First-principles data

We ran r²SCAN on CdIn₂S₄ (I4/m) and found that its V/N is 26.1 Å³ per atom. As measured, CdIn2S4 (Fd-3m) has a volume of 22.48 Å³/atom (diffraction). When SC16 GaAs (+2.25% biaxial strain in the (111) plane) is calculated with PBEsol+D3(BJ), the V/N is 21.0 Å³ per atom. When unstrained GaAs (F-43m) is measured, the volume is 22.59 Å³/atom (diffraction). When TaAs (I4₁md) is calculated with PET-OMAD-S (machine-learned potential), the V/N is 17.1 Å³ per atom. We ran PBEsol on In₅NSb₄ (I4̄) and found that its V/N is 29.5 Å³ per atom. When Pt₃Au₂ (P3̄m1) (+1% biaxial strain in the (11-20) plane) is calculated with mBEEF, the V/N is 15.7 Å³ per atom. When GaTaO4 (Pnc2) is calculated with PBEsol, the V/N is 10.6 Å³ per atom. When V₃Mo₅ (P4/mmm) (at 12 GPa) is calculated with r²SCAN, the V/N is 14.0 Å³ per atom. We ran HSE06 on PbSi3CGe3 (Pmm2) (+2.4% biaxial strain in the (100) plane) and found that its V/N is 21.0 Å³ per atom. When Mg₅S₃SeTe (Imm2) is calculated with r²SCAN, the V/N is 25.3 Å³ per atom. When BiCuO₄ (Cmmm) (+1% biaxial strain in the (001) plane) is calculated with HISS (remark: doubtful: it relaxed to a cell whose proportions differ from the given one's by over 8%), the V/N is 11.2 Å³ per atom. When Ca₂PbSb₂ (Immm) is calculated with PBEsol, the V/N is 29.3 Å³ per atom. We ran r²SCAN on Ca₂CN₂Cl₂ (C2/m) and found that its V/N is 18.3 Å³ per atom. When ZrSnO₄ (I4̄m2) is calculated with rigid-ion Morse (force field), the V/N is 13.8 Å³ per atom. When HfTiGa₂ (P4/mmm) is calculated with SevenNet-0 (machine-learned potential), the V/N is 17.0 Å³ per atom. We ran PBEsol on ZrGe₄SiN₈ (R3m) and found that its V/N is 10.4 Å³ per atom. We ran mBEEF on Al3Ga2NPAs3 (Cm) and found that its V/N is 19.6 Å³ per atom. We ran HSE06 on BaAsF (Cmcm) (-2% biaxial strain in the (001) plane) and found that its V/N is 23.5 Å³ per atom. We ran rMS-RPBEl on Hf2IrAg (P4/mmm) and found that its V/N is 18.1 Å³ per atom. When GaAlN₂ (P4/mmm) (at 6 GPa) is calculated with r²SCAN0, the V/N is 8.5 Å³ per atom. When Y₂Sc₃AgSe₈ (R3m) is calculated with MACE-MPA-0 (machine-learned potential), the V/N is 27.4 Å³ per atom. When Zn₃MoN₄ (Pmn2₁) is calculated with r²SCAN, the V/N is 12.1 Å³ per atom. Experiment gives it a volume of 12.33 Å³/atom (295 K, diffraction). We ran optPBE-vdW on ScAgGa (Amm2) and found that its V/N is 18.8 Å³ per atom. We ran PBEsol+SOC on LaAlBr₆ (Fm3̄m) and found that its V/N is 38.7 Å³ per atom. We ran PBEsol on Y₃ScPt₄ (P4/mmm) and found that its V/N is 19.7 Å³ per atom.